HSE predicts that galena (PbS) (Fm-3m) has a high-frequency relative permittivity of 13.06, a frequency of the softest optical mode at the Brillouin-zone center of 38 1/cm and a highest zone-centre vibrational frequency including the LO shift of 227 1/cm. When it is measured, the electronic permittivity is 18.5 (298 K).
HSE predicts that rhombohedral Sr2BC3O5N3 (R3) has a high-frequency relative permittivity of 2.81, a frequency of the softest optical mode at the Brillouin-zone center of 40 1/cm and a highest zone-centre vibrational frequency including the LO shift of 1640 1/cm.
r²SCAN predicts that orthorhombic barium perrhenate (Fddd) has a high-frequency relative permittivity of 3.01, a frequency of the softest optical mode at the Brillouin-zone center of 4 1/cm and a highest zone-centre vibrational frequency including the LO shift of 1013 1/cm.
HSE predicts that ZrNbO3N (P21/c) has a high-frequency relative permittivity of 6.26, a frequency of the softest optical mode at the Brillouin-zone center of 106 1/cm and a highest zone-centre vibrational frequency including the LO shift of 827 1/cm.
HSE predicts that cubic bismuth pyrotitanate (Fd-3m) has a high-frequency relative permittivity of 6.63, a frequency of the softest optical mode at the Brillouin-zone center of -133 1/cm and a highest zone-centre vibrational frequency including the LO shift of 757 1/cm.
r²SCAN predicts that triclinic La2O4 (P-1) has a high-frequency relative permittivity of 3.64.
r²SCAN gives anorpiment (arsenic trisulfide) (P-1) a high-frequency relative permittivity of 6.10. Experiment gives As2S3 (P21/c) an electronic permittivity of 7.5.
r²SCAN gives MgGaAsTe (Pca21) a high-frequency relative permittivity of 7.67.
r2SCANh gives monoclinic Ti2ZrZn3N6 (Cc) a high-frequency relative permittivity of 6.76, a frequency of the softest optical mode at the Brillouin-zone center of 102 1/cm and a highest zone-centre vibrational frequency including the LO shift of 807 1/cm.
r²SCAN gives tetragonal barium titanate (P4mm) a high-frequency relative permittivity of 5.44, a frequency of the softest optical mode at the Brillouin-zone center of -127 1/cm and a highest zone-centre vibrational frequency including the LO shift of 742 1/cm. Experimentally, it has an electronic permittivity of 5.3 (tetragonal perovskite, single crystal, ellipsometry).
r²SCAN predicts that tetragonal Na8LiC3N15 (P4/mmm) has a high-frequency relative permittivity of 2.61, a lowest optical phonon frequency of -35 1/cm and a highest zone-centre vibrational frequency including the LO shift of 2158 1/cm.
r2SCANh gives tetragonal Zn3Si2P6H4 (I-42d) a high-frequency relative permittivity of 7.07, a frequency of the softest optical mode at the Brillouin-zone center of 56 1/cm and a highest zone-centre vibrational frequency including the LO shift of 2489 1/cm.
HSEsol gives monoclinic In4BaSe7 (Pc) a high-frequency relative permittivity of 6.01, a frequency of the softest optical mode at the Brillouin-zone center of 23 1/cm and a highest zone-centre vibrational frequency including the LO shift of 254 1/cm.
r²SCAN gives monoclinic lanthanum tantalate (P2/c) a high-frequency relative permittivity of 4.34, a frequency of the softest optical mode at the Brillouin-zone center of 102 1/cm, a highest zone-centre vibrational frequency including the LO shift of 817 1/cm, a lowest polar phonon frequency of 137 1/cm and a zero-frequency birefringence of 1.04. Experiment gives LaTaO4 (monoclinic P21/c) an electronic permittivity of 4.63 (ceramic, 300 K, infrared reflectivity fit).
r2SCANh predicts that tetragonal SrBeC2N4 (I4/mcm) has a high-frequency relative permittivity of 3.29, a frequency of the softest optical mode at the Brillouin-zone center of 98 1/cm and a highest zone-centre vibrational frequency including the LO shift of 2288 1/cm.
HSE predicts that rhombohedral Sn2TiSiO6 (R3m) has a high-frequency relative permittivity of 6.17, a frequency of the softest optical mode at the Brillouin-zone center of -12 1/cm and a highest zone-centre vibrational frequency including the LO shift of 826 1/cm.
r2SCAN+U predicts that α-vanadium pentoxide (Pmmn) has a high-frequency relative permittivity of 4.93, a lowest optical phonon frequency of 66 1/cm, a highest zone-centre vibrational frequency including the LO shift of 1110 1/cm, a refractive index for light polarised along the slowest principal axis of 2.41 and a largest principal component of the Born dynamical charge on vanadium of 6.60 e. In experiments on it, the electronic permittivity is 4.
r²SCAN predicts that tetragonal Ti2YLaO5S2 (P4/nmm) has a high-frequency relative permittivity of 6.19, a frequency of the softest optical mode at the Brillouin-zone center of 38 1/cm and a highest zone-centre vibrational frequency including the LO shift of 1026 1/cm.
HSE06, on the structure from r2SCAN+U gives tetragonal Ta2SnCoO8 (P-421m) a high-frequency relative permittivity of 4.55.
r²SCAN gives orthorhombic CaNaCsI3Br (Pnma) a high-frequency relative permittivity of 3.08, a frequency of the softest optical mode at the Brillouin-zone center of 18 1/cm and a highest zone-centre vibrational frequency including the LO shift of 213 1/cm.
r²SCAN gives triclinic tungsten trioxide (P-1) a high-frequency relative permittivity of 5.30, a frequency of the softest optical mode at the Brillouin-zone center of 47 1/cm, a highest zone-centre vibrational frequency including the LO shift of 1075 1/cm and a mean polar phonon frequency of 153 1/cm. As measured, WO3 (P21/c) has an electronic permittivity of 5 (300 K).
r²SCAN gives orthorhombic Zn3BaO4 (Cmc21) a high-frequency relative permittivity of 4.19, a frequency of the softest optical mode at the Brillouin-zone center of 53 1/cm, a highest zone-centre vibrational frequency including the LO shift of 649 1/cm and a mean polar phonon frequency of 199 1/cm.
r²SCAN gives orthorhombic TiAlScO5 (Amm2) a high-frequency relative permittivity of 4.17, a frequency of the softest optical mode at the Brillouin-zone center of 139 1/cm, a highest zone-centre vibrational frequency including the LO shift of 907 1/cm, a lowest polar phonon frequency of 148 1/cm and a zero-frequency birefringence of 1.04.
HSE06, on the structure from r2SCAN+U predicts that orthorhombic TiZnCuO4 (Imma) has a high-frequency relative permittivity of 4.70.
r²SCAN gives orthorhombic Ta2HfO7 (Pnna) a high-frequency relative permittivity of 4.86, a frequency of the softest optical mode at the Brillouin-zone center of 30 1/cm, a highest zone-centre vibrational frequency including the LO shift of 987 1/cm, a mean polar phonon frequency of 200 1/cm and a lowest principal static relative permittivity of 23.7.
r²SCAN gives orthorhombic Cs4OF2 (Cmmm) a high-frequency relative permittivity of 3.13.
r²SCAN gives rhombohedral In3ZnAsSe4 (R3m) a high-frequency relative permittivity of 6.80.
r²SCAN gives tetragonal MgAc2O4 (I4/mmm) a high-frequency relative permittivity of 4.26, a frequency of the softest optical mode at the Brillouin-zone center of 19 1/cm, a highest zone-centre vibrational frequency including the LO shift of 684 1/cm and a mean polar phonon frequency of 136 1/cm.
r²SCAN gives monoclinic InSb2Se2S2Cl (C2/m) a high-frequency relative permittivity of 9.47.
r2SCANh predicts that trigonal SnCu2SiS4 (P3121) has a high-frequency relative permittivity of 7.36, a frequency of the softest optical mode at the Brillouin-zone center of 38 1/cm and a highest zone-centre vibrational frequency including the LO shift of 548 1/cm.
r²SCAN predicts that rhombohedral Bi2Ge3Te6 (R-3m) has a high-frequency relative permittivity of 39.13.
r²SCAN predicts that LaTiO2N (I212121) has a high-frequency relative permittivity of 7.71, a frequency of the softest optical mode at the Brillouin-zone center of -64 1/cm and a highest zone-centre vibrational frequency including the LO shift of 888 1/cm.